Computed values

The (11-20) face of rhombohedral CsH2Rb (R-3m, #166) (film 8.8 angstroms in thickness) was studied in HSE06@PBE, where its IP equals 3.78 eV. Within SevenNet-l3i5+D3(BJ) (machine-learned potential), the Mn_Fe defect in L21 AlFe2Ta (substitution level 1/16) is found to have a ΔE_sub of 0.31 eV. Within PBE, the Hf_Nb defect in rhombohedral N4NbTi3 (R-3m, #166) (substitution level 1/4) is found to have a D(E) averaged from about 0.4 eV below to about 0.4 eV above EF of 0.386 states/eV per atom. The P_S defect in rhombohedral Pb2SSe (R-3m, #166) (25% P-doped) was studied in r2SCAN, where its cell parameter a equals 4.271 Å, its lattice constant c equals 20.98 Å, its mean distance between the dopant and its 6 nearest neighbours equals 2.943 Å and its change in average atomic volume equals -1.499 %. The (110) surface of Ti2CN (P4/mmm) (6.4 Å film) was studied in r2SCAN, where its surface formation energy equals 1.59 J/m^2. A neutral Li-on-Zn antisite in Li4Zn4As3P (P-43m) (24-atom cell) was studied in mBJ (remark: doubtful), where its total spin moment per cell equals 0.397 μ_B and its maximum spin magnetic moment on a single atom equals 0.037 μ_B. Within MACE-MPA-0+D3(BJ) (machine-learned potential), α-HO2Sc is found to have a mean atomic volume of 9.8 Å³ per atom. Within PBE, the (110) face of tetragonal GaLi2PTe (P4/mmm, #123) (film 7.7 angstroms in thickness) is found to have a mean nearest-neighbor separation of 2.550 Å, a film thickness (nucleus to nucleus) of 5.613 Å and a shortest interatomic contact of 2.377 Å. The (110) face of CsCl-type RuTi (film 8.7 angstroms in thickness) was studied in PBE, where its surface formation energy equals 2.56 J/m^2. monoclinic Mg2S3SeZn2 (Cm, #8) ((10-10) biaxial strain ε∥ = +1.6%, ordered-cell indexing) was studied in HSE06, where its calculated largest energy gap near the Fermi level equals 2.982 eV and its calculated occupied-unoccupied gap equals 2.982 eV. The neutral F_i defect in diamond cubic Si (32-atom cell, μi = μi(pure element)) was studied in optB88-vdW (remark: doubtful: it includes the strain energy of another functional's geometry), where its E_form equals -1.19 eV. Within SevenNet-0 (machine-learned potential), rock-salt LaTe (Fm-3m, #225) is found to have a mean atomic volume of 34.2 Å³ per atom. In the lab, it shows a volume of 33.32 Å³/atom (diffraction). Within vdW-DF-cx, a two-dimensional structure of alpha-SSn (layer count 1) is found to have a formation energy from the elements of -0.48 eV atom⁻¹. The neutral Li_i defect in trigonal Ge3Si (P3m1, #156) (36 atoms per supercell) was studied in r2SCAN, where its maximum displacement of a host atom from its unrelaxed position equals 0.062 Å. Within LDA, the (110) face of cristobalite-like GeSe2 (I-42d, #122) (film 8.1 angstroms in thickness) (remark: doubtful: it includes the strain energy of another functional's geometry) is found to have a surface formation energy of 0.63 J/m^2. rock-salt ILi was studied in HSE06@PBE, where its calculated min. direct gap equals 5.460 eV. In experiments on ILi (Fm-3m), the band gap is 6.1 eV (rock salt, mostly low-temperature values).